Calculated properties

Measurements on bulk Si3N4 (γ, spinel, Fd-3m) find a band gap of 5.05 eV (direct). Calculations on the (0001) surface of β-Si3N4 (space group P63/m) (4.4 Å film) with HSE06@PBE yield a theoretical minimum direct band gap of 2.749 eV.

Calculations on the (11-20) surface of In2PSb (space group P3m1) (17.8 Å film) with HSE06+D3(BJ) yield a theoretical minimum direct band gap of 0.656 eV.

Calculations on rhombohedral C3Si (space group R3m, no. 160) with PBE0@PBE yield a theoretical minimum direct band gap of 4.887 eV.

Calculations on orthorhombic GaIn2P3 (space group Imm2, no. 44) with HSE06@PBE yield a theoretical minimum direct band gap of 1.668 eV.

With HSE06@PBE, we obtain for a sheet of rhombohedral ordered In0.5Ga0.5Se (space group R3m, no. 160) (2-layer-thick film) a theoretical minimum direct band gap of 1.724 eV.

With HSE06, we obtain for the (10-10) facet of trigonal Mg2O3Zn (space group P-3m1, no. 164) (5.2 Å thin film) a theoretical minimum direct band gap of 2.724 eV.

With LDA, we obtain for a (110) film of GaN (gallium nitride) (~10 Å thick, outermost Ga replaced by In) a theoretical minimum direct band gap of 0.195 eV.

Measurements on MoO3 (orthorhombic alpha-MoO3, Pnma) find a smallest direct gap of 3.2 eV (nanostructure, diffuse reflectance spectroscopy). With LDA, we obtain for a sheet of α-molybdenum trioxide (space group Pnma, no. 62) (1-layer slab) a theoretical minimum direct band gap of 2.119 eV.